Simulation summary

Task: estimate the rigid-ion Morse (force field) result for GeO8SiZr2 (I-4, no. 82).
Answer: volume 10.2 Å³ per atom

Task: estimate the PET-MAD-S 1.6+D3(BJ) (machine-learned potential) result for GaS (C2/m, no. 12).
Answer: volume 21.6 Å³ per atom
As measured, GaS (P63/mmc) has a volume of 21.57 Å³/atom (diffraction).

Task: estimate the DFT-PBEsol result for cubic SbTi3.
Answer: volume 17.1 Å³ per atom
Experiment gives it a volume of 17.76 Å³/atom (diffraction).

Task: estimate the TM result for AlCu (P6/mmm, no. 191) ([1-100] axis strained uniaxially by -1.2%).
Answer: volume 14.6 Å³ per atom
Measurements on unstrained AlCu (C2/m) find a volume of 14.03 Å³/atom (diffraction).

Task: estimate the DFT-PBEsol result for I4KRb3 (Cmmm, no. 65).
Answer: volume 47.1 Å³ per atom

Task: estimate the DFT-PBEsol result for YInO3 (Pnma).
Answer: volume 12.8 Å³ per atom
Experimentally, YInO3 (P63cm) has a volume of 13.86 Å³/atom (diffraction).

Q: What does BEEF-vdW give for GeSi3TaW (P4mm, no. 99)?
A: The volume is 14.6 Å³ per atom.

Q: What does DFT (r2SCAN) give for AcBrS (P4/nmm, no. 129) ([001] axis strained uniaxially by -2.4%)?
A: The volume is 31.7 Å³ per atom.